Computed values

| Compound | Symmetry | Case | Theory | Result | measured |
|---|---|---|---|---|---|
| AcRhH6 | R-3m | - | revTPSS | mean atomic volume 9.8 Å3/atom | - |
| zinc-blende SiGe | - | +3.6% uniaxial strain along [001] | GFN1-xTB (tight binding) | mean atomic volume 23.4 Å3/atom | - |
| Cd5S2Te3 | I-4m2 | - | DFT-LDA | formation energy per atom -0.46 eV atom⁻¹ | - |
| Bi$_{3}$YO$_{4}$Se$_{2}$ | Amm2, no. 38 | -1% biaxial strain in the (001) plane | PET-MAD-S 1.6 (machine-learned potential) | mean atomic volume 18.1 Å3/atom | - |
| Sc$_{2}$CsRbSe$_{4}$ | P$\bar{6}$m2, no. 187 | on the lattice of RbCsSc2S4 | GW (G0W0 from PBEsol) | calculated band gap 2.39 eV | - |
| Ta$_{2}$LiNaS$_{4}$ | P$\bar{3}$m1, no. 164 | -1.5% biaxial strain in the (0001) plane | HSE | mean atomic volume 16.1 Å3/atom | - |
| w-boron arsenide | - | - | DD-r2SCANH | calculated band gap 1.84 eV | BAs (cubic (zinc blende), F-43m): band gap 1.82 eV (single crystal, 300 K, UV-visible absorption) |
| Al$_{2}$CdZnCl$_{8}$ | P1, no. 1 | - | DFT-LDA | conduction-band effective mass 0.67 m_0 | - |